crystal	symmetry	case	functional	remark	result	experiment
Rb2RuO2Cl4	I4/mmm	-	r2SCAN	-	unit-cell parameter a 7.165 angstrom; cell length c 9.096 angstrom; theoretical density 3.171 g/cm3; mean distance to the closest neighbouring atom 2.400 angstrom; mean bond length at the Rb site for 12-fold coordination 3.480 angstrom	-
PtSiTi	#216	biaxially strained by +1% in the (001) plane, cell otherwise fixed	GLLB-SC	-	calculated minimum direct band gap 2.331 eV	-
CsH4PdRb	#47	-	SevenNet-l3i5 (machine-learned potential)	-	bulk modulus B0 14 GPa	-
AgLa2Pt	#123	-	PBEsol	-	single-crystal elastic constant C13 65.43 GPa; single-crystal elastic constant C33 83.28 GPa; single-crystal elastic constant C44 13.24 GPa; ħω_p (directional average) 5.292 eV; Drude plasma frequency for light polarized in the basal plane 5.497 eV; Drude ħω_p (c-axis component) 4.855 eV	-
CaRu2Si2Y	#99	-	r2SCAN	-	V/N 19.5 A^3/atom	-
Ba2CdH6	#225	-	r2SCAN	-	theoretical density 4.784 g/cm3; mean distance to the closest neighbouring atom 2.191 angstrom; unit-cell parameter a 8.173 angstrom; average nearest-neighbor distance at the 6-coordinate Cd site 1.991 angstrom	-
CdMgS4Zn2	#160	-3.6% strain along [11-20], no Poisson relaxation	r2SCAN	-	static k value 7.9	-
Ti3MoGa2	P2/m	-	PBEsol	-	electronic density of states near the Fermi level (within about 0.4 eV) 0.576 states/eV per atom	-
Ag3As2FrRb2	#166	-	r2SCAN	-	static k value 11.0	-
BrCd4IN2	#166	in the Ca4N2BrI lattice	B3LYP+SOC	doubtful: the k-points may have missed a band edge, or a crossing of bands	calculated energy gap 0.35 eV	-
CuNbO3	#12	under biaxial strain of +3% in the (100) plane	r2SCAN+D3(BJ)-ATM	-	E(ε) − E(0) 6.614 meV atom⁻¹; mean in-plane stress σ∥ (positive = tensile) 2.613 GPa	-
HgNi	#221	under biaxial strain of -1.5% in the (001) plane	LDA	-	electronic density of states near the Fermi level (within about 0.2 eV) 0.617 states/eV per atom; Fermi velocity averaged over the Fermi surface 5.358 10⁵ m/s	-
O2SeSrZr	#99	-	r2SCAN	-	V/N 19.6 A^3/atom	-
ScAgO2	P63/mmc	-	vdW-DF-cx	-	electron band mass 0.56 m0	-
CdMgSTe	#160	-	LDA	-	V/N 28.0 A^3/atom	-
Br2Cl4PdSe2	#2	at 2 GPa	HSE06+D3	doubtful: it relaxed to a cell whose proportions differ from the given one's by over 8%	calculated minimum direct band gap 2.900 eV	-
Cd4MgSSe4	#160	-	LDA	-	calculated energy gap 0.65 eV	-
Ba2CuGe2Zn	#187	in the Ba2CuZnSn2 lattice	PBEsol	-	intrinsic resistivity at 300 K 89.2 μΩ·cm	-
AlCo2Si	#123	-	PBEsol	-	ΔHf -0.62 eV atom⁻¹	-
As4La2Ni3Pd	#21	-	PBEsol+DMFT	-	max. long-lived d moment (PM state) 0.058 Bohr magnetons; largest instantaneous d-shell moment m_inst 0.977 Bohr magnetons; quasiparticle mass renormalization 1.186	-
TiTa2Mo	Fm-3m	-	PBEsol	-	lowest optical-branch frequency at the BZ center (negative for an imaginary mode) 116.4 cm-1; electron-phonon interaction constant lambda 1.007; 300 K electron mean free path 2.433 nm	-
F2LaLuS2	#12	-	PET-MAD-S 1.6 (machine-learned potential)	-	Debye temperature from elastic wave velocities 304.8 K	-
BiBr3Cl3HgRb	#1	-	SOGGA	-	average ε∞ 3.451; polarization-averaged long-wavelength refractive index 1.858	-
AgGaRu	#47	-	HSE06	-	V/N 18.2 A^3/atom	-
Al2B3N5	#119	-	HSE06+BSE	-	electron–hole binding energy of the lowest direct excitonic state 0.330 eV; index of refraction at 589 nm (excitons included) 2.109	-
I4Li2Mg	#65	-	r2SCAN	-	calculated minimum direct band gap 4.215 eV	-
Cu2LiSe4V	#111	-	BLYP	-	lowest optical-branch frequency at the BZ center (negative for an imaginary mode) 63.14 cm-1	-
Ba2As	I4/mmm	-	HSE03	-	V/N 38.2 A^3/atom	volume = 38.07 Å³/atom (diffraction)
IrLaPt	#74	-	HSE06	-	V/N 19.2 A^3/atom	-
HfNi2Si2	#139	at 10 GPa	WC	-	lowest optical-branch frequency at the BZ center (negative for an imaginary mode) 157.4 cm-1	-
Bi2OS2	#129	under biaxial strain of +3% in the (001) plane	HSE06+D3	-	out-of-plane strain normal to (001) -2.284 %	-
TiRu2Ge	Fm-3m	+5.4% shear strain between [110] and [001]	HSE06	-	E(ε) − E(0) 17.94 meV atom⁻¹; τ_shear 7.851 GPa	-